{"formula": "Sn2OF2", "sg": "No. 12", "xc": "r2SCAN+rVV10", "unit cell dimension a [Å]": 9.206, "lattice parameter c [Å]": 5.019, "mass per unit volume [g/cm3]": 5.365, "mean nearest-neighbour distance [Å]": 2.100, "∠(a, c) of the conventional cell [deg]": 97.43, "lab value": "a = 9.296, b = 8.076, c = 5.074 Å (diffraction structure determination, on the paper's own axes), density 5.11 g/cm³ (single crystal, measured density)"}
{"formula": "AlZnSc2", "sg": "No. 123", "case": "+2% biaxial strain in the (110) plane", "xc": "r2SCAN", "unit cell dimension a [Å]": 3.353, "lattice parameter c [Å]": 6.924, "mass per unit volume [g/cm3]": 3.889, "mean nearest-neighbour distance [Å]": 2.892, "min. Zn–1NN distance [Å]": 2.875, "longest Zn bond length in the first coordination shell [Å]": 2.929}
{"formula": "Ni5Co", "sg": "No. 123", "xc": "r2SCAN", "unit cell dimension a [Å]": 2.453, "lattice parameter c [Å]": 10.52, "mass per unit volume [g/cm3]": 9.244, "mean nearest-neighbour distance [Å]": 2.453, "min. Ni–1NN distance [Å]": 2.453, "longest Ni bond length in the first coordination shell [Å]": 2.474}
{"formula": "ordered Mg0.2Hg0.8S0.2Te0.8", "sg": "No. 119", "xc": "r2SCAN", "unit cell dimension a [Å]": 4.568, "lattice parameter c [Å]": 31.73, "mass per unit volume [g/cm3]": 6.867, "mean nearest-neighbour distance [Å]": 2.757, "min. Hg–1NN distance [Å]": 2.636, "longest Hg bond length in the first coordination shell [Å]": 2.843}
{"formula": "SnGeO2", "sg": "P4mm", "case": "-4.5% biaxial strain in the (001) plane", "xc": "rVV10", "unit cell dimension a [Å]": 3.606, "lattice parameter c [Å]": 4.890, "mass per unit volume [g/cm3]": 5.831, "mean nearest-neighbour distance [Å]": 2.115, "min. Sn–1NN distance [Å]": 2.215, "longest Sn bond length in the first coordination shell [Å]": 2.215}
{"formula": "NiBaPF", "sg": "No. 129", "case": "-0.8% biaxial strain in the (001) plane", "xc": "r2SCAN", "unit cell dimension a [Å]": 4.033, "lattice parameter c [Å]": 9.136, "mass per unit volume [g/cm3]": 5.497, "mean nearest-neighbour distance [Å]": 2.429, "min. P–1NN distance [Å]": 2.253, "longest P bond length in the first coordination shell [Å]": 2.253}
{"formula": "C49 hafnium digermanide", "case": "-1.5% biaxial strain in the (001) plane", "xc": "r2SCAN", "unit cell dimension a [Å]": 3.727, "lattice parameter b [Å]": 14.81, "lattice parameter c [Å]": 3.792, "mass per unit volume [g/cm3]": 10.28, "mean nearest-neighbour distance [Å]": 2.663, "min. Hf–1NN distance [Å]": 2.746, "lab value": "HfGe2 (Cmcm): a = 3.815, b = 15.004, c = 3.78 Å (diffraction, on the paper's own axes)"}
{"formula": "LaPd5P", "sg": "P4/mmm", "xc": "r2SCAN", "unit cell dimension a [Å]": 4.089, "lattice parameter c [Å]": 7.180, "mass per unit volume [g/cm3]": 9.711, "mean nearest-neighbour distance [Å]": 2.590}
{"formula": "InNb3", "sg": "No. 223", "xc": "r2SCAN", "unit cell dimension a [Å]": 5.309, "mass per unit volume [g/cm3]": 8.733, "mean nearest-neighbour distance [Å]": 2.733, "min. Nb–1NN distance [Å]": 2.655, "longest Nb bond length in the first coordination shell [Å]": 3.251, "lab value": "a = 5.303 Å (experimental column of Table I)"}
{"formula": "ordered In0.75Al0.25P0.5As0.5", "sg": "No. 35", "xc": "r2SCAN", "unit cell dimension a [Å]": 8.318, "lattice parameter b [Å]": 8.347, "lattice parameter c [Å]": 5.896, "mass per unit volume [g/cm3]": 4.732, "mean nearest-neighbour distance [Å]": 2.482}
{"formula": "ordered KNa0.5Li0.5Te0.5Se0.5", "sg": "No. 24", "xc": "r2SCAN", "unit cell dimension a [Å]": 6.785, "lattice parameter b [Å]": 6.846, "lattice parameter c [Å]": 15.44, "mass per unit volume [g/cm3]": 2.914, "mean nearest-neighbour distance [Å]": 3.051}
{"formula": "ZnPd2Y3", "sg": "No. 123", "xc": "r2SCAN", "unit cell dimension a [Å]": 3.542, "lattice parameter c [Å]": 10.41, "mass per unit volume [g/cm3]": 6.931, "mean nearest-neighbour distance [Å]": 3.037}
{"formula": "SnSi3", "sg": "P3m1", "case": "-1% uniaxial strain along [0001]", "xc": "r2SCAN", "unit cell dimension a [Å]": 4.031, "lattice parameter c [Å]": 6.621, "mass per unit volume [g/cm3]": 3.617, "mean nearest-neighbour distance [Å]": 2.414, "min. Si–1NN distance [Å]": 2.349, "longest Si bond length in the first coordination shell [Å]": 2.589}
{"formula": "ordered SnS0.25Te0.75", "sg": "No. 12", "xc": "PBEsol", "unit cell dimension a [Å]": 14.42, "lattice parameter b [Å]": 4.362, "lattice parameter c [Å]": 7.489, "mass per unit volume [g/cm3]": 6.361, "mean nearest-neighbour distance [Å]": 3.000, "∠(a, c) of the conventional cell [deg]": 99.64}
{"formula": "CuFr5O2Po", "sg": "No. 123", "xc": "r2SCAN", "unit cell dimension a [Å]": 6.147, "lattice parameter c [Å]": 9.733, "mass per unit volume [g/cm3]": 6.409, "mean nearest-neighbour distance [Å]": 2.770}
{"formula": "Ga2S2Te", "sg": "No. 9", "xc": "r2SCAN", "unit cell dimension a [Å]": 11.59, "lattice parameter b [Å]": 7.042, "lattice parameter c [Å]": 7.482, "mass per unit volume [g/cm3]": 4.217, "mean nearest-neighbour distance [Å]": 2.318, "∠(a, c) of the conventional cell [deg]": 121.3}